First-principles data

r2SCAN+rVV10 run on ordered Ge0.4Si0.6 (space group No. 119) finished: computed largest energy gap near the Fermi level = 0.613 eV, computed energy separation between the highest filled and lowest empty states = 0.613 eV
HSE06 run on MgZn2S3 (space group P63mc) finished: computed largest energy gap near the Fermi level = 3.584 eV, computed energy separation between the highest filled and lowest empty states = 3.584 eV
HSE06+D3(BJ) run on ordered InTe0.5Se0.25S0.25 (space group No. 160), Cl atom occupying a Te lattice site (ClTe) (site 2 of 2), 1/8 substitution (remark: doubtful) finished: computed largest energy gap near the Fermi level = 0.712 eV
DD-r2SCANH run on kesterite Cu2ZnSnS4 finished: computed largest energy gap near the Fermi level = 1.362 eV, computed energy separation between the highest filled and lowest empty states = 1.362 eV
RS-DDH run on ordered Ga0.5Al0.5As0.5Sb0.5 (space group No. 115) finished: computed largest energy gap near the Fermi level = 1.034 eV, computed energy separation between the highest filled and lowest empty states = 1.034 eV
CAM-B3LYP run on Cs2P2MnSe6 (space group No. 14) finished: computed largest energy gap near the Fermi level = 5.491 eV, computed energy separation between the highest filled and lowest empty states = 5.491 eV, largest single-site spin moment (m_max) = 4.503 μB [measured: band gap 2.19 eV (powder, 295 K, diffuse reflectance)]
HSE06 run on Cu2ZnSiS4 (space group Pmn21), Bi substituting for Zn, 1 in 4 finished: computed largest energy gap near the Fermi level = 1.089 eV, computed energy separation between the highest filled and lowest empty states = 1.089 eV, net spin magnetic moment per cell = 1 μB, largest single-site spin moment (m_max) = 0.308 μB [measured: undoped Cu2ZnSiS4 (wurtz-stannite, Pmn21): band gap 3.1 eV (indirect, E parallel to c, extrapolated to 0 K)]
rVV10 run on C3Se2Cl4 (space group No. 11), neutral vacancy on the C sublattice (VC) (next to 2 C), 36-atom supercell (remark: doubtful) finished: computed largest energy gap near the Fermi level = 0.521 eV
GW (G₀W₀@PBEsol) run on BeCdHg6Se8 (space group No. 111), neutral vacancy on the Se sublattice (VSe) (next to 1 Be), 32-atom supercell finished: computed largest energy gap near the Fermi level = 0.738 eV, computed energy separation between the highest filled and lowest empty states = 0.738 eV
HSE06 run on Fr2BeSe2 (space group No. 72) finished: computed largest energy gap near the Fermi level = 2.756 eV, computed energy separation between the highest filled and lowest empty states = 2.756 eV
HSE06 run on YInAl2N4 (space group No. 82), neutral vacancy on the Y sublattice (VY), 40-atom supercell (remark: doubtful) finished: computed largest energy gap near the Fermi level = 1.148 eV
HSE06 run on delafossite AgInO2, Cr atom occupying an Ag lattice site (CrAg), 14.3% Cr doping (remark: doubtful: the moment doesn't fit the electron count, so bands are partly filled on this k-mesh) finished: computed largest energy gap near the Fermi level = 0.490 eV, computed energy separation between the highest filled and lowest empty states = 0.000 eV, net spin magnetic moment per cell = 4.75 μB, largest single-site spin moment (m_max) = 3.976 μB [measured: undoped AgInO2 (3-layer polytype, R-3m): band gap 2.05 eV (powder, diffuse reflectance)]
HSE06 run on CuAlTe2 (space group I-42d), Ni substituting for Al, 25% Ni (remark: doubtful: the run may have ended in a false, metastable or unconverged electronic or spin state) finished: computed largest energy gap near the Fermi level = 1.222 eV [measured: undoped CuAlTe2 (chalcopyrite, I-42d): band gap 2.06 eV (300 K)]
HSE06 run on ordered Ag3Ta0.5Nb0.5S4 (space group No. 115), neutral vacancy on the S sublattice (VS) (next to 3 Ag and 1 Nb), 32-atom supercell finished: computed largest energy gap near the Fermi level = 2.552 eV, computed energy separation between the highest filled and lowest empty states = 2.552 eV
DSH run on AgNCO (space group No. 63), Ti atom occupying an Ag lattice site (TiAg), 8.33% Ti doping (remark: doubtful: the moment doesn't fit the electron count, so bands are partly filled on this k-mesh) finished: computed largest energy gap near the Fermi level = 1.832 eV, computed energy separation between the highest filled and lowest empty states = 0.000 eV, net spin magnetic moment per cell = 1.75 μB, largest single-site spin moment (m_max) = 1.360 μB [measured: undoped AgNCO (Cmcm): optical gap 4.0 eV (optical)]
HSE06 run on LaOAt, S substituting for O in a sheet, 1 in 8 finished: computed largest energy gap near the Fermi level = 4.138 eV, computed energy separation between the highest filled and lowest empty states = 4.138 eV